Ca$_{2}$ZnP$_{2}$ (space group Pmmn, No. 59) / hybrid DFT (HSE06) / calculated smallest direct gap 1.18 eV
kesterite Ag2ZnGeS4 (space group I-4) / DFT (r2SCAN) (remark: without LO-TO splitting) / top zone-centre optical mode 373 cm^-1
CaY$_{3}$Co$_{2}$ (space group P3m1, No. 156) / DFT (r2SCAN) / largest local moment 1.56 Bohr magnetons / μ$_{0M}$ 0.00 T / absolute spin polarisation at the Fermi level 0.0 % / E(lowest non-FM order) − E(FM) -10 meV per magnetic atom
SnSiF6 (space group P1) / DFT (r2SCAN) / magnetization M 0.00 Bohr magnetons per atom
LuYIr2 (space group Fm-3m) / DFT-PBEsol / E$_{f}$ -0.80 eV atom⁻¹
NaCdP (space group Pnma) / DFT (r2SCAN) / magnetization M 0.00 Bohr magnetons per atom
lithium hexafluorohafnate (space group P-31m, No. 162) / hybrid DFT (HSE06) / calculated band gap 9.90 eV
Bi$_{2}$TeO$_{6}$ (space group Cmce, No. 64) / r2SCAN+D4 / E$_{f}$ -1.32 eV atom⁻¹
TiReSi$_{4}$ (space group Cmmm, No. 65) / DFT (r2SCAN) / magnetization M 0.00 Bohr magnetons per atom
OsBe$_{2}$Si (space group F-43m, No. 216) / hybrid DFT (HSE06) / magnetization M 0.00 Bohr magnetons per atom
K$_{3}$Cu$_{3}$P$_{2}$ (space group R-3m, No. 166) / r2SCAN+rVV10 / density ρ 3.40 g/cm³ / energy relative to the most stable decomposition products -40 meV atom⁻¹ / cohesive energy per atom 3.18 eV atom⁻¹
Na2MgPb (space group P63/mmc) / r2SCAN with spin-orbit coupling / signed inversion gap at the r2SCAN level (positive if normal, negative if inverted) -0.69 eV
thallium(I) tetrafluoroborate (space group I4$_{1}$/amd, No. 141) / hybrid DFT (HSE06) / volume 16.2 Å^3/atom; vs observed: TlBF4 (Pnma): volume = 16.17 Å³/atom (diffraction)
Nb$_{2}$In$_{7}$C (space group R-3m, No. 166) / DFT (r2SCAN) / E$_{f}$ -0.17 eV atom⁻¹
cesium hexafluorotantalate(V) (space group Ia-3, No. 206) / DFT (r2SCAN) / magnetization M 0.00 Bohr magnetons per atom
CaGa2Al2 (space group I4/mmm) / DFT (r2SCAN) / maximum phonon frequency ω$_{max}$ at the Gamma point (no NAC) 299 cm^-1 / lowest optical phonon frequency 47 cm^-1 / ν(Ca) for oscillation in unison with its own images 139 cm^-1
As8O13 (space group R3m) / DFT (r2SCAN) / E$_{f}$ -1.24 eV atom⁻¹
MoO3 (space group Ama2) / DFT (r2SCAN) / calculated smallest direct gap 2.88 eV; vs observed: MoO3 (orthorhombic alpha-MoO3, Pnma): smallest direct gap = 3.2 eV (nanostructure, diffuse reflectance spectroscopy)
CaAgBi (space group Pnnm, No. 58) / HSE06 with spin-orbit coupling / E$_{g}$ (HSE06+SOC) 0.00 eV / HSE06 topological band gap 0.00 eV
Ba$_{4}$Hf$_{3}$PoO$_{12}$ (space group I4/m, No. 87) / DFT (r2SCAN) / volume 15.1 Å^3/atom
CoAsO$_{4}$ (space group I4$_{1}$md, No. 109) / DFT-PBEsol / calculated band gap 0.10 eV
KAcO$_{2}$ (space group P6$_{3}$/mmc, No. 194) / DFT (r2SCAN) / volume 20.3 Å^3/atom
cubic double perovskite Ba$_{2}$MgOsO$_{6}$ / DFT (r2SCAN) / density ρ 7.38 g/cm³ / energy relative to the most stable decomposition products -48 meV atom⁻¹ / cohesive energy per atom 5.56 eV atom⁻¹ / D(E$_{F}$) 0.47 per eV per atom
ordered LiSn$_{0.5}$Ge$_{0.5}$S$_{2}$ (space group I-42m, No. 121) / DFT (r2SCAN) / effective mass of electrons 0.39 m_e
sodium aluminum iodide (space group I4$_{1}$/a, No. 88) / r2SCAN+rVV10 / E$_{f}$ -0.97 eV atom⁻¹
RbHfF$_{5}$ (space group Pnma, No. 62) / DFT (r2SCAN) / calculated band gap 8.21 eV
Ta5O11 (space group P-4m2) / r2SCAN+rVV10 / density ρ 8.80 g/cm³ / energy relative to the most stable decomposition products 94 meV atom⁻¹ / cohesive energy per atom 7.49 eV atom⁻¹ / D(E$_{F}$) 0.14 per eV per atom
caesium hydride (space group Pm-3m, No. 221) / DD-RSH-CAM with spin-orbit coupling / calculated band gap 4.81 eV; vs observed: CsH (Fm-3m): band gap = 4.4 eV (at zero pressure)
KBr$_{2}$Cl (space group C2/m, No. 12) / r2SCAN+rVV10 / E$_{f}$ -1.12 eV atom⁻¹
Pt$_{2}$AuBi$_{2}$Te$_{2}$ (space group R3m, No. 160) / DFT (LDA) / volume 23.9 Å^3/atom
YRhIr$_{2}$Ga$_{2}$ (space group Cmm2, No. 35) / a learned potential, which relaxed it where DFT didn't / V (MLIP-relaxed) 16.83 Å^3/atom / formation energy of the structure optimised solely with a machine-learnt potential -0.721 eV atom⁻¹ / MLIP E$_{hull}$ (MLIP-relaxed structure) 77 meV atom⁻¹
Ra$_{4}$AuHg$_{2}$Tl (space group R-3m, No. 166) / DFT-PBEsol / volume 36.4 Å^3/atom